Calculated properties

formula; space group; functional; minimum vertical QP gap in eigenvalue-only self-consistent GW with fixed W (evGW0) [eV]; observed
HgBeSe2; I-42d; evGW0 from r²SCAN; 2.23; -
Ge2Se3; P2_1/c, monoclinic; evGW0 from r²SCAN; 2.16; -
rock-salt barium sulfide; Fm-3m, cubic; evGW0 from r²SCAN; 4.23; smallest direct gap = 3.94 eV (NaCl type, single crystal, 2 K, direct gap at X point)
MgScAlO4; R3m, rhombohedral; evGW0 from r²SCAN; 7.41; -
Ba2MgP2; Cmc2_1, orthorhombic; evGW0 from r²SCAN; 2.10; -
MgHfN2; I4_1/amd, tetragonal; evGW0 from r²SCAN; 2.02; -
Cd2ZnTe3; Cc; evGW0 from r²SCAN; 1.99; -
TlTaS3; Pnma, orthorhombic; evGW0 from r²SCAN; 1.25; band gap = 0.78 eV (chain structure of edge-sharing double octahedra, powder, optical measurement)
Na4Ge2Si3O12; R-3c; evGW0 from r²SCAN; 7.56; -
Ag2HgSnTe2S2; C2, monoclinic; evGW0 from r²SCAN; 0.57; -
zinc tungstate; P2/c, monoclinic; evGW0 from r²SCAN; 4.90; -
KLiZnO2; C2/m, monoclinic; evGW0 from r²SCAN; 5.19; -